Calculated properties

r2SCAN, quasi-harmonic to first order predicts that La3Au3As4 [I-43d] has a mean linear thermal expansion coefficient at 300 K from r2SCAN of 15.2 ppm/°C, an average linear thermal expansion coefficient from 300 to 1000 K calculated with r2SCAN of 15.4 ppm/°C, a thermodynamic Gruneisen parameter γth at T = 300 K from the r2SCAN meta-GGA of 2.26 and a (∂P/∂T)_V at 300 K (r2SCAN) of 3.82 MPa/K.
r2SCAN+rVV10 predicts that monoclinic Cs5SnAs2P [P2_1/c] has a calculated minimum direct band gap of 0.99 eV.
DFT-r2SCAN gives SnGeO4 [P2/c] a magnetic moment per atom of 0.0 Bohr magnetons per atom.
DFT-HSE06 gives quartz-type GeO2 a formation energy from the elements of -1.7 eV atom⁻¹. When it is measured, the formation enthalpy is -550 kJ/mol (298 K, thermochemical tables).
r2SCAN, for the best-conducting or the mean polarisation predicts that Na2Li4GeSbS2 [I-4m2] has a lowest plasmon energy for the most conductive or the average polarisation of 3.07 eV.
perturbation theory (r2SCAN) predicts that trigonal BiCuTe2 [P3m1] (temperature: 300, bands: hse06, carriers: holes, doping: 19) has an electronic relative permittivity εel provided to AMSET of 26.5.
r2SCAN+U predicts that triclinic TlPbCuSiO4 [P-1] has a mass density of 7.16 g cm⁻³ and a decomposition energy (negative if stable) of 31 meV atom⁻¹.
HSE06 with spin-orbit coupling where it matters gives SrCaZnP2 [Cmc21] a me* of 0.56 m0.
HSE06, on the structure from r2SCAN+U gives CuBe4O5 [P-4m2] a high-frequency dielectric constant of 3.44.
r2SCAN+U predicts that tetragonal Pt2TiO6 [P4_2/mnm] (temperature: 300) has a maximum directional κL at 300 K from the r2SCAN+U phonon Boltzmann transport equation of 36.55 W/(m·K), an orientation-averaged κph at 300 K with all elements monoisotopic (Boltzmann transport, r2SCAN with a Hubbard U correction) of 30.35 W/(m·K), a four-phonon contribution to the total scattering rate of heat-carrying phonons at 300 K (BTE, r2SCAN+U) of 3.7 %, a Λ50 (r2SCAN+U phonon BTE, 300 K) of 86.9 nm, a BTE-calculated LTC along the a axis at 300 K using r2SCAN+U of 26.74 W/(m·K) and a r2SCAN+U phonon thermal conductivity in the b direction at 300 K from the Boltzmann transport equation of 26.74 W/(m·K).
DFT-r2SCAN gives monoclinic Ag2SiO3 [P2_1/c] a volume of 13 Å^3/atom. Measurements on Ag2SiO3 (P212121) find a volume of 13.35 Å³/atom (diffraction).
Meep, on r2SCAN with the gap of HSE06 gives rhombohedral BaSrSbI [R3m] (gap: HSE06, wavelength: 193, period: 100, width: 30, height: 150) an ER of the wire-grid polarizer (WGP) at 193 nm of 17.6 dB and a wire grid polarizer transmission (193 nm) of 27 %.
r2SCAN+rVV10 predicts that trigonal Nd2ScInO6 [P31m] has a mass density of 6.16 g cm⁻³ and a decomposition energy (negative if stable) of 55 meV atom⁻¹.
r2SCAN, from the optical spectrum predicts that tetragonal Hf3N4H [P4mm] has a conduction-electron plasma energy of 5.10 eV.
r2SCAN+rVV10 gives tetragonal MgAl2SiP4 [I-42m] a bulk modulus B0 of 87 GPa.
DFT-r2SCAN predicts that LaNi2Si2 [I4/mmm] has a mass density of 6.37 g cm⁻³, a decomposition energy (negative if stable) of -9 meV atom⁻¹, an E_coh of 5.29 eV atom⁻¹ and a Fermi-level density of states of 0.72 per eV per atom.
DFT-r2SCAN predicts that Mn3Ni2Cu [P-3m1] has a maximum atomic magnetic moment μ_max of 3.73 Bohr magnetons, a magnetisation μ0M of 2.01 T, an absolute DOS spin polarization at EF of 35 % and an E(lowest non-FM order) − E(FM) of 16.7 meV per magnetic atom.
DFT-r2SCAN predicts that monoclinic LuNiC2 [Cm] has a mass density of 9.38 g cm⁻³, a decomposition energy (negative if stable) of -44 meV atom⁻¹, an E_coh of 6.47 eV atom⁻¹ and a Fermi-level density of states of 0.12 per eV per atom.
the Boltzmann equation for a metal (r2SCAN, scaled by Ziman's formula, with PBEsol's spin-orbit correction) predicts that hexagonal CsHf3Bi4As [P6/mmm] (spin-orbit: if heavy) has a Ziman resistivity ρe-ph at T = 77 K (r²SCAN plus SOC correction, if any) of 12.56 uOhm cm.
Boltzmann equation in r2SCAN+U predicts that NaCoO2 [Pna21] (remark: without scattering by spins) has a ratio of maximum to minimum directional lattice thermal conductivity at 300 K from the Boltzmann transport equation with r2SCAN+U of 1.59, a lattice thermal conductivity along the least conductive direction at 300 K (BTE, r2SCAN+U) of 2.82 W/(m·K), an average lattice thermal conductivity at 300 K from the Boltzmann transport equation with r2SCAN+U of 3.48 W/(m·K) and an average κ_lat (r2SCAN+U, 300 K, grain size 20 nm) of 2.2 W/(m·K). In experiments on NaCoO2 (R-3m), the thermal conductivity is 37 W/(m K) (in the basal plane, 300 K).
DFT-HSE06 predicts that BaSn2P2 [R-3m] has a calculated minimum direct band gap of 0.19 eV.
r2SCAN with independent particles and HSE06's gap, at long wavelengths gives rhombohedral NaNbO3 [R-3] (gap: HSE06, wavelength: 589, thickness: 500) a static refractive index in the independent-particle approximation of 1.95 and a zero-frequency birefringence at the independent-particle level of 0.167.
DFT-r2SCAN predicts that rhombohedral Pb4Hf3TiO12 [R3] has a calculated bandgap of 3.2 eV.
DFT-r2SCAN gives hexagonal Ba3Ir2O9(0001) surface [P-6m2] a surface formation energy of 0.4 J/m2.
r2SCAN+DMFT at 600 K with a fixed double counting predicts that NiRh3O6 [R3] (double counting: fixed, bands: r2scan, kelvin: 600) has a sensitivity of the electrical resistivity to a factor-of-ten decrease in the assumed scattering rate of 21 % and a paramagnetic-state electron thermal conductivity at 600 K from dynamical mean-field theory of 2.0 W/(m·K).
HSEsol, of the electrons alone, at long wavelengths gives CaSm2Se4 [I-42d] a Δn of 0.002 and a refraction index of 2.830.
Boltzmann equation in PET-MAD, on a structure that the potential relaxed and DFT didn't predicts that tetragonal CdAl2SnSb4 [I-4] (temperature: 300) has a κC/(κP + κC) at 300 K (phonon BTE, ML potential) of 0.51 %, a four-phonon scattering fraction for heat-carrying phonons at 300 K (BTE, MLIP) of 16.4 %, a phonon mean free path at 50% cumulative lattice thermal conductivity at 300 K (BTE, machine-learning potential) of 361.7 nm, an aa component of the lattice thermal conductivity tensor at 300 K (phonon Boltzmann equation, ML interatomic potential) of 11.09 W/(m·K), a κ_lat along the b axis at 300 K from the phonon Boltzmann equation with a machine-learned potential of 11.09 W/(m·K) and a MLIP-based BTE lattice thermal conductivity along c at 300 K of 9.59 W/(m·K).
Meep, on r2SCAN with the gap of HSE06 predicts that cubic TaOsSb [F-43m] (gap: HSE06, wavelength: 248, period: 100, width: 30, height: 150) has an ER of the wire-grid polarizer (WGP) at 248 nm of 40.7 dB and a wire grid polarizer transmission (248 nm) of 39 %.
DFT-r2SCAN gives hexagonal Re7Ir [P6_3/mmc] a magnetic moment per atom of 0.0 Bohr magnetons per atom.
DFT-r2SCAN gives rock-salt HgSe [Fm-3m] a bulk modulus B0 of 67 GPa. Measurements on HgSe (zincblende, F-43m) find a bulk modulus of 50 GPa.
DFT-r2SCAN gives YCo2Si2 [P4/nmm] a bulk modulus B0 of 161 GPa.
r2SCAN+U predicts that orthorhombic MnFeO3 [Ibca] (remark: the magnetic order is undecided) has a maximum atomic magnetic moment μ_max of 3.98 Bohr magnetons, a magnetisation μ0M of 0.00 T and an E(lowest non-FM order) − E(FM) of -71 meV per magnetic atom.